First-principles data

With PBEsol, we obtain for tetragonal Ca<sub>2</sub>ZnN<sub>2</sub> [I4/mmm] a theoretical smallest direct gap of 1.050 eV. In the lab, it shows a smallest direct gap of 1.9 eV (crystalline Ca2ZnN2, powder).
Calculations on trigonal GaBP<sub>2</sub> [P3m1] (+3% biaxial strain in the (0001) plane) with MS2 yield an energy relative to the unstrained cell of 21.35 meV/atom and a mean in-plane stress, positive in tension of 6.927 GPa.
With PBEsol, we obtain for rock-salt HfN (+3% uniaxial strain along [001], other dimensions held) a phonon-limited resistivity at 300 K of 13.2 μΩ cm. Measurements on unstrained HfN (rock-salt, Fm-3m) find a resistivity of 33 μΩ cm (bulk, approximate).
With PBE, we obtain for TiGa2 [P6/mmm] (remark: doubtful) a spin polarisation near the Fermi level of 30.16 %.
Calculations on tetragonal Ge<sub>3</sub>Si [P-4m2] with PBE yield a volume of 23.0 Å³ per atom.
With LDA, we obtain for tetragonal Ta<sub>3</sub>Al<sub>5</sub> [P4/mmm] a density of states within about 0.2 eV of the Fermi level of 0.433 states/eV per atom.
Calculations on tetragonal LaCu<sub>2</sub>Si<sub>2</sub> [I4/mmm] with r2SCAN yield a resistivity times mean free path, ρλ (along c) of 14.87 10⁻¹⁶ Ω m².
With HSE06@PBE, we obtain for LiF (+1% uniaxial strain along [001]) a theoretical band gap of 11.35 eV. Measurements on unstrained LiF (Fm-3m) find a band gap of 13.6 eV (direct).
With HSE06@PBE, we obtain for trigonal SrGaSiH [P3m1] (on the lattice of BaGaSiH) a theoretical smallest direct gap of 1.518 eV.
Calculations on HfMoN2 [P-6m2] with PBEsol yield a density of states within about 0.2 eV of the Fermi level of 0.609 states/eV per atom, a mean Fermi velocity of 2.925 10⁵ m/s, a shear modulus (Hill average) of 132.7 GPa, a Young's modulus (Hill average) of 348.6 GPa, an elastic constant C11 of 503.3 GPa and an elastic constant C12 of 202.9 GPa.
Calculations on cubic Mg<sub>2</sub>Si with PET-OMAD-S (machine-learned potential) yield a Poisson's ratio (Hill average) of 0.186, a longitudinal speed of sound in a polycrystal of 7.260 km/s, a transverse speed of sound in a polycrystal of 4.508 km/s and an elastic Debye temperature of 535.7 K. Experiment gives it a Poisson's ratio of 0.18 and a Debye temperature of 398 K.
With PBEsol, we obtain for IrCuAl2 [P4/mmm] a lowest optical phonon at the zone centre (negative if imaginary) of 55.10 cm⁻¹.
With PBEsol, we obtain for Li3Sb [Fm-3m] (+0.8% uniaxial strain along [110]) a volume of 17.2 Å³ per atom. Measurements on unstrained Li3Sb (Fm-3m) find a volume of 17.64 Å³/atom (diffraction).
Calculations on orthorhombic Sc<sub>2</sub>InN<sub>3</sub> [Immm] with PBEsol yield a bulk modulus of 201 GPa.
With PBEsol, we obtain for wurtzite CdS a formation energy of -0.65 eV per atom. Experiment gives it a formation enthalpy of -162 kJ/mol (α (hexagonal), 298 K).
With r2SCAN, we obtain for alpha-Ti (at 3 GPa) (remark: without LO-TO splitting) a highest zone-center phonon of 184 cm⁻¹.